Within PET-MAD-S 1.6 (machine-learned potential), InWCl6 (F-43m) is found to have a volume of 28.8 Å³ per atom. Within OFR2, NbMnPtAl (F-43m) is found to have a volume of 14.4 Å³ per atom. ordered Zr0.5Ti0.5Se1.5Te0.5 (Cm) (-2% biaxial strain in the (100) plane) was studied in rev-vdW-DF2, where its volume equals 24.0 Å³ per atom. CdZnCaSeO6 (R3) was studied in r2SCAN (remark: doubtful: the cells may differ in a second way, such as a distortion that only some of them made, so their differences needn't come from the stated change), where its volume equals 11.6 Å³ per atom. beta-tin Si (I41/amd) was studied in GFN1-xTB (tight binding), where its volume equals 16.8 Å³ per atom. Experiment gives Si (Fd-3m) a volume of 20.02 Å³/atom (298 K, diffraction). Within PET-OMat-S+D3(BJ) (machine-learned potential), W2MoSe6 (P-6m2) (at 2 GPa) is found to have a volume of 19.7 Å³ per atom. Zr5Se4 (I4/m) was studied in MACE-MPA-0 (machine-learned potential), where its volume equals 22.4 Å³ per atom. Within r2SCAN+D3(BJ), Au2SnH8 (P-1) (-0.8% uniaxial strain along [100]) is found to have a volume of 11.1 Å³ per atom. Within PBEsol, Cu3VSe4 (Pmn21) is found to have a volume of 20.4 Å³ per atom. Zn5Mg2O7 (Imm2) (Imm2 order with 48% unlike pairs) was studied in HSE06, where its volume equals 12.0 Å³ per atom. ZrGe (F-43m) was studied in PBEsol, where its volume equals 27.7 Å³ per atom. ordered Bi2Se0.5S0.5Te2 (C2/m) (C2/m order with 67% unlike pairs) was studied in r2SCAN+D3(BJ), where its volume equals 32.6 Å³ per atom.